Computed values

| Crystal | Symmetry | System | experiment | Functional | Remark | Result |
|---|---|---|---|---|---|---|
| ordered SrHf0.5Ti0.5O3 | #38 | starting from the Amm2 structure | - | DFT (PBEsol) | - | energy of formation -3.30 eV/atom |
| ordered In0.5Ga0.5P | #166 | - | - | DFT (PBE) | - | volume 19.2 Å³/atom |
| AlGaSe3 | #155 | - | - | DFT (PBE) | - | energy of formation -0.59 eV/atom |
| Nb3Au | #223 | under uniaxial strain of +1.5% in the [110] direction | - | PET-OMAD-S (machine-learned potential) | - | energy relative to the unstrained cell 1.479 meV/atom; uniaxial stress, positive in tension 1.820 GPa |
| ordered AlAs0.5Sb0.5 | #160 | under uniaxial strain of +2% in the [11-20] direction | - | DFT (PBE) | - | computed band gap 0.23 eV |
| L12 CuNi3 | - | under 6 GPa pressure | - | DFT (PBEsol) | - | mean Fermi velocity 2.718 10⁵ m/s; largest spin moment on one atom 0.477 μB |
| ilmenite-type NaNbO3 | #148 | under uniaxial strain of +2% in the [11-20] direction, other dimensions fixed | unstrained NaNbO3 (Pbcm): smallest direct gap = 4.45 eV (295 K, spectroscopic ellipsometry) | HSE06@PBE | - | computed smallest direct gap 5.936 eV |
| Cu2ZnSnS4 | I-42m | +1.6% uniaxial strain along [001] | unstrained Cu2ZnSnS4 (I-4): volume = 20.02 Å³/atom (293 K, diffraction) | DFT-LDA | - | volume 19.3 Å³/atom |
| cubic SrTiO3 | Pm-3m | - | electron mass = 1.5 mₑ (a cyclotron mass, at a low temperature, by quantum oscillations, on electron-doped single crystals) | rSCAN | - | mean electron mass 0.60 m_e |
| Zn3SSeTe | P3m1 | -1% biaxial strain in the (0001) plane | - | DFT (PBEsol) | - | strain normal to the (0001) plane 0.644 % |
| TaSn3Se8 | - | sheet, +3% biaxial strain in its plane | - | r2SCAN meta-GGA | doubtful | density of states within about 0.2 eV of the Fermi level 0.254 states/eV per atom |
| Sn5CdO6 | #25 | (001) in-plane biaxial strain of +1% | - | DFT-LDA | - | computed band gap 0.00 eV |
| HgZnSTe | P3m1 | - | - | MACE-MPA-0 (machine-learned potential) | - | volume 28.4 Å³/atom |
| TlCl | Pm-3m | - | shear modulus = 9.3 GPa, Young's modulus = 24 GPa, Poisson's ratio = 0.33, longitudinal speed of sound = 2.271 km/s (CsCl type, 298 K, Hill average from single-crystal constants, ultrasonic pulse), transverse speed of sound = 1.159 km/s (CsCl type, 298 K, Hill average from single-crystal constants, ultrasonic pulse) | PET-OMAD-S (machine-learned potential) | - | shear modulus (Hill average) 10.93 GPa; Young's modulus (Hill average) 29.13 GPa; energy relative to the rocksalt structure 3.00 meV/atom; Poisson's ratio (Hill average) 0.333; longitudinal speed of sound in a polycrystal 2.423 km/s; transverse speed of sound in a polycrystal 1.211 km/s |
| ordered Nb0.5Ta0.5O2 | #8 | - | - | DFT-LDA | - | computed band gap 0.00 eV |
| HfTi3O8 | C2/m | +1.2% biaxial strain in the (001) plane | - | GFN1-xTB (tight binding) | - | volume 9.8 Å³/atom |
| CuSbS2 | #12 | - | CuSbS2 (chalcostibite, Pnma): highest zone-centre phonon = 335 cm⁻¹ (film, Raman) | PET-MAD-S 1.6 (machine-learned potential) | without LO-TO splitting | top optical phonon 285 cm-1 |
| cristobalite-type BPO4 | I-4 | -0.5% uniaxial strain along [110] | - | RPBE | - | computed smallest direct gap 7.636 eV |
| Sr2HfSnO6 | I4/m | - | - | DFT (PBE) | doubtful: it includes the strain energy of another functional's geometry | energy of formation -2.76 eV/atom |
| ordered Zn0.5Cd0.5SnO3 | #146 | under 10 GPa pressure | - | DFT (PBEsol) | - | volume 11.5 Å³/atom |
| RuNiSi2 | #4 | - | - | DFT (PBEsol) | - | lattice constant a 4.560 Å; lattice constant b 4.602 Å; lattice constant c 4.560 Å; density 7.494 g/cm³; mean distance to the nearest neighbour 2.367 Å; β of the conventional cell 90.03 ° |
| spinel Na2WO4 | - | - | formation enthalpy = -1547 kJ/mol (cubic, 298 K) | r2SCAN meta-GGA | doubtful: it includes the strain energy of another functional's geometry | energy of formation -2.34 eV/atom |
| Mg7SeSTe5 | #8 | - | - | PET-MAD-S 1.6 (machine-learned potential) | - | volume 30.7 Å³/atom |
| GeCrTe3 | - | two-dimensional (2D) nanosheet, biaxial strain ε∥ = +3.6% | - | TPSS | - | electron affinity 4.58 eV |